Simulation summary

formula	symmetry	system	lab value	theory	calculated smallest direct gap [eV]
orthorhombic K2SnGeTe4	No. 42	-	-	hybrid DFT (HSE06)	0.972
wurtzite GaP	No. 186	-	GaP (wurtzite, P63mc): band gap = 2.13 eV (nanostructure, 4 K)	optB88-vdW	1.285
LiZn2ScSe4	I-42m	-	-	PBEsol0	3.919
tetragonal MgCdSi2As4	No. 82	-2.4% uniaxial strain along [110]	-	PBE0-1/3	3.055
Rb2TeS2	Cmc21	+3% biaxial strain in the (001) plane, other dimensions held	-	r2SCAN+D4	1.388
rhombohedral Cs4BeSb2	No. 166	-	-	DFT-PBEsol	1.340
xenotime-type LuPO4	-	+3% uniaxial strain along [001]	unstrained LuPO4 (I41/amd): band gap = 8.3 eV	DFT (r2SCAN)	6.694
orthorhombic AlBN2	No. 26	+0.5% biaxial strain in the (001) plane	-	GLLB-SC	6.908